Benchmark for SrNi2V2O8 (I41cd)

Volume
- calculated, r²SCAN+U: 11.89 Å³/atom
- lab: 11.84 Å³/atom (diffraction)